First-principles data

Compound & Symmetry & System & Functional & Remark & Result & measured \\
\hline
BaNb2O6 & C2/m & neutral Cu interstitial, 27-atom cell & AK13 & - & calculated largest gap near E$_F$ 1.300 eV; calculated HOMO-LUMO gap 0.309 eV & undoped BaNb2O6 (C2221): band gap 3.84 eV (powder, diffuse reflectance) \\
Ga6AlP6As & R3m & neutral Ga vacancy (site 3 of 6), 42-atom cell, from the pure elements & LDA & doubtful: it includes the strain energy of another functional's geometry & formation energy 4.14 eV & - \\
Pt2Au3 & R-3m & (10-11) surface, 7.3 Å film & PBEsol & - & γ$_{surf}$ 1.56 J/m^2 & - \\
WReSe$_3$S & - & sheet & TASK & doubtful & vacuum work function 3.84 eV & - \\
LaNiRuGe2 & I-4m2 & (100) surface, 8.1 Å film & optB88-vdW & doubtful: it includes the strain energy of another functional's geometry & γ$_{surf}$ 1.51 J/m^2 & - \\
VCuAl & - & (001) film, about 8 Å thick, with Au for the outermost Cu & rev-vdW-DF2+SOC & - & vacuum work function 5.20 eV & - \\
CoAu8 & I4/mmm & (100) surface, 4.3 Å film & r2SCAN & not the ground state; doubtful & average DOS within approximately ±0.2 eV of the Fermi level 0.393 states/eV per atom; spin polarisation near the Fermi level -16.28 %; largest single-site spin moment (m$_{max}$) 2.415 μB & - \\
SrRh$_4$P$_3$ & P4/mmm & selenium-for-phosphorus substitution (4-fold site), 1 in 12 & r2SCAN & - & ΔE$_{sub}$ 0.68 eV & - \\
ilmenite CdSnO$_3$ & - & yttrium-for-cadmium substitution, 1 in 8 & HSE06 & - & calculated largest gap near E$_F$ 2.728 eV; calculated HOMO-LUMO gap 0.000 eV & undoped CdSnO3 (ilmenite, R-3): band gap 3.07 eV \\
MgV$_2$Cl$_6$ & C2/m & sheet, 2 layers & LDA & not the ground state; doubtful & directionally averaged hole effective mass (harmonic mean) 3.685 m_e & - \\
ScGaN$_2$ & R-3m & neutral gallium-on-scandium antisite, 28-atom cell, from the pure elements & MACE-MPA-0 (machine-learned potential) & - & formation energy 3.89 eV & - \\
AgGaSTe & I212121 & Se substituting for Te, 1 in 8 & PET-OMAD-S+D3(BJ) (machine-learned potential) & - & ΔE$_{sub}$ -0.50 eV & - \\
Ca$_6$PtO$_8$ & Fm-3m & - & DD-r²SCANH & - & calculated largest gap near E$_F$ 4.656 eV; calculated HOMO-LUMO gap 4.656 eV & - \\
Cs$_2$PbF$_6$ & P-3m1 & - & optPBE-vdW & - & calculated HOMO-LUMO gap 3.903 eV & - \\
BeZn5S3Se3 & Cm & - & HSE06 & - & calculated largest gap near E$_F$ 2.907 eV; calculated HOMO-LUMO gap 2.907 eV & - \\
ScPt2Si2 & P4/nmm & Ta substituting for Sc, 1 in 8 & r2SCAN & - & ΔE$_{sub}$ 2.35 eV & - \\